Simulation summary

MACE-MPA-0 (machine-learned potential) run on trigonal SrBi2O6 (#162) finished: formation energy per atom = -1.54 eV/atom
HSEsol run on tetragonal ordered Sc0.75Al0.25N (#139), biaxial ε_∥ = -1%, (001) plane finished: calculated band gap E_g = 1.30 eV
PET-OMat-S (machine-learned potential) run on TaZrCrMo3 (R3m), on the lattice of HfZrCrMo3 (remark: without LO-TO splitting) finished: maximum zone-center phonon frequency (no LO-TO splitting) = 328 cm-1
GGA-PBEsol run on tetragonal Cs2K2OIBr (#107) finished: calculated direct gap E_g,dir = 1.528 eV
r²SCAN run on wurtzite CdSe (P63mc), -0.5% biaxial strain in the (11-20) plane finished: average volume per atom = 28.8 A^3/atom; vs lab value: unstrained CdSe (P63mc): volume = 28.05 Å³/atom (diffraction)
PET-OMat-S (machine-learned potential) run on orthorhombic ordered Cd0.25Zn0.75Se0.75Te0.25 (#25), uniaxial strain ∥ [010]: +2.4%, transverse dimensions constant finished: lowest zone-centre optic mode frequency (negative when imaginary) = 46.19 cm-1
GGA-PBEsol run on trigonal CaMn2As2 (#164), (0001) biaxial strain, ε_∥ = +3%, ε_⊥ = 0 (remark: not the ground state) finished: lowest zone-centre optic mode frequency (negative when imaginary) = 90.20 cm-1
HSE run on InGaP2 (Pmc21) finished: calculated direct gap E_g,dir = 1.835 eV; vs lab value: InGaP2 (alloy, F-43m): band gap = 1.9 eV (295 K)
optB86b-vdW run on rhombohedral Zr3S2SeTe3 (#146) (remark: doubtful: it includes the strain energy of another functional's geometry) finished: formation energy per atom = -1.24 eV/atom
HSE run on TiCu3Zn4 (P4/mmm) (remark: without LO-TO splitting) finished: maximum zone-center phonon frequency (no LO-TO splitting) = 260 cm-1
SCAN+rVV10 run on MgZnO2 (P4/mmm), -0.5% uniaxial strain along [110] finished: calculated band gap E_g = 2.28 eV; vs lab value: Mg0.5Zn0.5O (alloy): band gap = 4.5 eV (film, metastable solid solution)
r²SCAN run on triclinic Na2YKI5Br (#1), in the unit cell of Na2YAgI5Br finished: lowest zone-centre optic mode frequency (negative when imaginary) = 33.75 cm-1
HSE run on hexagonal ordered Si0.5Ge0.5 (#186), biaxial ε_∥ = -0.5%, (10-10) plane finished: lowest zone-centre optic mode frequency (negative when imaginary) = 67.32 cm-1
PBEsol+DMFT run on MnZnS2 (P-4m2), on the lattice of MnZnSe2 finished: highest long-lived on-site d-electron moment in the paramagnetic (PM) phase = 4.731 μ_B, maximum equal-time d-shell moment = 4.759 μ_B
r²SCAN+rVV10 run on tetragonal Ti2Ni (#139), biaxial ε_∥ = +1.2%, (001) plane finished: average volume per atom = 14.5 A^3/atom; vs lab value: unstrained Ti2Ni (Fd-3m): volume = 14.94 Å³/atom (diffraction)
r²SCAN+D3(BJ)-ATM run on tetragonal Ag2Rh5 (#139), uniaxial [001] strain of +1% finished: density of states N(E) averaged over approximately E_F ± 0.2 eV = 1.106 states/eV per atom, energy relative to the unstrained structure = 0.827 meV atom⁻¹, uniaxial stress σ (positive in tension) = 1.801 GPa
HSE run on tetragonal SnGeSi4 (#119), biaxial ε_∥ = -1.5%, (001) plane finished: calculated direct gap E_g,dir = 0.911 eV
HSE run on HfV4Se10 (P-3m1) finished: largest on-site spin moment = 1.338 μ_B
GGA-PBEsol run on TiTa2Mo (Fm-3m), on the lattice of TiV2Mo finished: electron-phonon coupling parameter = 0.771, electronic mean free path at T = 300 K = 4.034 nm
evGW0@PBEsol run on 6H-SiC, (0001) biaxial strain, ε_∥ = +2.4%, ε_⊥ = 0 finished: calculated band gap E_g = 2.79 eV; vs lab value: unstrained SiC (6H, P63mc): band gap = 2.86 eV (298 K, indirect)
r²SCAN+D3(BJ) run on monoclinic SrThBr6 (#12), in the unit cell of CaThBr6 (remark: without LO-TO splitting) finished: maximum zone-center phonon frequency (no LO-TO splitting) = 204 cm-1
SCAN run on Cu2STe (I-42d) finished: density of states N(E) averaged over approximately E_F ± 0.2 eV = 0.646 states/eV per atom
r²SCAN run on monoclinic Ti2TaMoC4 (#10) finished: formation energy per atom = -0.76 eV/atom
r²SCAN run on powellite (CaMoO4), biaxial ε_∥ = +3%, (110) plane finished: lowest zone-centre optic mode frequency (negative when imaginary) = 106.5 cm-1, direction-averaged optical dielectric constant = 3.640, mean long-wavelength refractive index = 1.908; vs lab value: unstrained CaMoO4 (I41/a): refractive index = 1.97